Computed values

| Crystal | Symmetry | System | Functional | Remark | Result | expt. |
|---|---|---|---|---|---|---|
| orthorhombic PdSe2 | - | (100) surface plane, 12.6 Å film | GGA-PBE | - | average distance from each atom to its closest neighbor 2.481 Å; extent of the slab's atomic coordinates along the surface normal 11.02 Å; closest atom–atom distance 2.407 Å | - |
| rocksalt SnTe | Fm-3m, No. 225 | (001) surface plane, 6.3 Å film | SCAN | - | E_vac − E_CBM 3.37 eV | SnTe (cubic, Fm-3m): electron affinity 4.5 eV (298 K) |
| γ-Ni | - | (001) surface plane, 15.6 Å film | GGA-PBE | doubtful: it includes the strain energy of another functional's geometry | surface energy σ 2.22 J m-2 | Ni (fcc, Fm-3m): mean surface energy 2.27 J/m² (best value, extrapolated to 0 K) |
| In | R-3m, No. 166 | (10-11) surface plane, 11.5 Å film | r2SCAN+D3(BJ) | - | work function Φ 3.79 eV | In (I4/mmm): work function 4.1 eV |
| NbMoSe2S2 | P3m1, No. 156 | neutral molybdenum-on-niobium antisite defect, 24-atom cell, from the pure elements | PBE+D3(BJ) | - | ΔEf 0.45 eV | - |
| TaW2ZrSe6S2 | Pm, No. 6 | - | GFN1-xTB (tight binding) | doubtful: it relaxed to a cell whose proportions differ from the given one's by over 8% | computed Eg 0.00 eV | - |
| In4P3As | Amm2 | - | vdW-DF-cx | - | computed Eg 0.23 eV | - |
| SiO2 | Fddd, No. 70 | neutral silicon vacancy, 36-atom cell | GGA-PBEsol | - | total spin moment ms of the cell 3.999 μ_B; maximum local spin moment 0.793 μ_B | - |
| MgZnO2 | R-3m | neutral O vacancy, 28-atom cell, from the pure elements | r²SCAN | - | ΔEf 5.70 eV | - |
| ordered Hf0.5Zr0.5O2 | Pmmn, No. 59 | (010) surface plane, 5.4 Å film | GGA-PBEsol | - | computed minimum direct band gap 2.596 eV | - |
| HgZnSiSe4 | I-4, No. 82 | silicon-site germanium, 1 in 5 | HSE06@PBE | - | computed widest gap in the density of states around EF 1.818 eV; computed gap between the highest occupied and lowest unoccupied levels 1.818 eV | - |
| ZrCuSi2 | P4/nmm | (100) surface, 7.3 Å film | GGA-PBEsol | - | surface energy σ 2.13 J m-2 | - |
| ordered PtGe0.5Si0.5 | Pmma, No. 51 | - | GGA-PBE | - | a-axis length 4.975 Å; b-axis lattice constant 4.981 Å; lattice constant c 5.049 Å; mass density 13.03 g/cm^3; average distance from each atom to its closest neighbor 2.501 Å; closest atom–atom distance 2.497 Å | - |
| rhombohedral AlLaO3 | - | neutral lanthanum vacancy, 40-atom cell | DFT-LDA | doubtful: the moment doesn't fit the electron count, so bands are partly filled on this k-mesh | total spin moment ms of the cell 1.586 μ_B; maximum local spin moment 0.094 μ_B | - |
| Ni-Fe compound NiFe | C2/m, No. 12 | - | CHGNet 0.3.0 (machine-learned potential) | - | cell volume per atom 11.2 Å³/atom | NiFe (P4/mmm): volume 11.49 Å³/atom (diffraction) |
| LaNi2Ge2 (lanthanum nickel germanide) | I4/mmm, No. 139 | (100) surface plane, 8.3 Å film | GGA-PBEsol | - | surface energy σ 1.41 J m-2 | - |
| Cd2SSe | P3m1 | (11-20) surface, 6.3 Å film | GGA-PBE | - | ionization potential (IP) 5.92 eV | - |
| MgGeTi2O6 | R3 | neutral Mg interstitial, 40-atom cell, from the pure elements | DFT-LDA | doubtful: it includes the strain energy of another functional's geometry | ΔEf 0.35 eV | - |
| Li-Ag-Cd compound LiAg2Cd | P4/mmm, No. 123 | (110) surface plane, 9.1 Å film | GGA-PBE | - | computed Eg 0.00 eV | - |
| Sn3PbS4 (tin lead sulfide) | Pm-3m, No. 221 | - | PET-OMat-S (machine-learned potential) | - | formation energy per atom -0.45 eV/atom | - |
| Ti3Ta2NbC6 (titanium tantalum niobium carbide) | C2/m, No. 12 | (100) surface plane, 9.3 Å film | r²SCAN | doubtful: it includes the strain energy of another functional's geometry | surface energy σ 3.76 J m-2 | - |
| InGa4AlN6 (indium gallium aluminum nitride) | P3, No. 143 | - | GFN1-xTB (tight binding) | - | cell volume per atom 13.4 Å³/atom | - |
| ordered SnS1.8Se0.2 | Cm, No. 8 | 2D sheet, 1 layer | DFT-LDA | doubtful | ionization potential (IP) 6.47 eV | - |
| ordered Mg0.5Zn0.5Se | P3m1, No. 156 | (11-20) surface plane, 8.2 Å film | HSE06@PBE | - | computed Eg 3.38 eV | - |